DFT-PBEsol gives tetragonal Ga2Ni2YCa (P4mm) an atomic volume of 18.8 Å³/atom. DFT (r2SCAN) gives tetragonal Al8Re5 (I4/m) an atomic volume of 14.8 Å³/atom. DFT (r2SCAN) predicts that trigonal CuPd2 (P-3m1) has a G-modulus of 55 GPa and a Young's modulus of 149 GPa. r2SCAN+rVV10 predicts that tetragonal BeCd3Te4 (I-42m) has a crystallographic density Dx of 5.73 g/cc, an E_hull (compound itself excluded from the hull) of 15 meV per atom and an energy of cohesion of 2.72 eV/atom. hybrid DFT (HSE06) predicts that TaNb3O6 (R-3) has a computed Eg (direct) of 1.02 eV. DFT (r2SCAN) predicts that the (01-12) surface plane of rhombohedral Al3Zn3O8 (R-3m) has a surface energy γ of 1.34 J/m2. DFT (r2SCAN) predicts that bixbyite In2O3 (Ia-3) has a formation energy from the elements of -1.85 eV/atom. When it is measured, the formation enthalpy is -930.9 kJ/mol, or -1.93 eV/atom (298 K). DFT (r2SCAN) predicts that Ca2Hf3S8 (Pbam) has a compression modulus of 26 GPa. a search for surface states (r2SCAN) gives CdRe2O8 (Pa-3) a computed energy range of the band gap covered by surface states of 0.69 eV, a computed extent of occupied surface states into the band gap of 0.62 eV and a computed energy depth to which empty surface states extend into the bandgap of 0.07 eV. DFT (r2SCAN) predicts that the (100) surface of Ca2Nb2O7 (Fd-3m) has a surface energy γ of 1.40 J/m2. DFT (r2SCAN) gives the neutral point defect V_Ti in hexagonal Ti3Mg2O8 (P6_3mc) a vacancy-induced Δμ_tot of 2 μB. hybrid DFT (HSE06) predicts that hexagonal NbAlO3 (P-6m2) has a computed Eg of 1.89 eV. DFT (r2SCAN) gives Heusler SnHfCo2 a formation energy from the elements of -0.39 eV/atom. DFT (r2SCAN) predicts that orthorhombic Mo2VC2 (Cmcm) has a G-modulus of 156 GPa and a Young's modulus of 402 GPa. r2SCANh predicts that δ-uranium trioxide has a computed Eg of 2.83 eV. In experiments on UO3 (Pm-3m), the band gap is 2.17 eV (experimental value quoted from Idriss). r2SCANh predicts that monoclinic ReV7Ta7BiO40 (Cm) has a formation energy from the elements of -2.65 eV/atom. DFT (r2SCAN) gives tetragonal RuLaSi (P4/nmm) a surface energy γ of the lowest-energy face in its most stable termination of 0.42 J/m2 and a work function Φ for the most stable facet and termination of 2.32 eV. DFT (r2SCAN) gives trigonal Zr14N15 (P-3m1) a crystallographic density Dx of 7.00 g/cc, an E_hull (compound itself excluded from the hull) of 51 meV per atom, an energy of cohesion of 7.09 eV/atom and a density of states at the Fermi energy of 0.27 per eV per atom. DFT (r2SCAN) predicts that tetragonal nitinol (I4_1/amd) has a crystallographic density Dx of 6.40 g/cc, an E_hull (compound itself excluded from the hull) of 104 meV per atom, an energy of cohesion of 4.96 eV/atom and a density of states at the Fermi energy of 0.89 per eV per atom. When TiNi (high-temperature phase, Pm-3m) is measured, the density is 6.45 g/cm³ (Nitinol, near-equiatomic). a learned potential, on slabs that it relaxed and DFT didn't gives Ir9Si10 (P21/m) a Wulff-averaged surface energy from slabs optimized by a machine learning interatomic potential without DFT relaxation of 1.58 J/m2, a surface area share of the dominant form in the equilibrium morphology (slabs relaxed by ML potential, not DFT) of 48 %, a flatness of the equilibrium crystal shape from slabs relaxed with a machine-learning potential rather than DFT of 1.66, an equilibrium crystal shape (ECS) elongation from MLFF-relaxed slabs without DFT relaxation of 1.26 and an ECS sphericity from MLFF-relaxed slabs without DFT relaxation of 0.82. DFT (r2SCAN) gives the (10-12) surface plane of SnZr3C2 MAX phase a surface energy γ of 1.95 J/m2. DFT (r2SCAN) gives triclinic Hf8O13Se3 (P1) a magnetic moment per atom of 0.00 μB/atom. DFT (r2SCAN) predicts that rhombohedral zinc hexafluorogermanate (R-3) has a formation energy from the elements of -2.65 eV/atom. DFT (r2SCAN) predicts that trigonal Al2Si2O7 (P-31m) has a magnetic moment per atom of 0.00 μB/atom.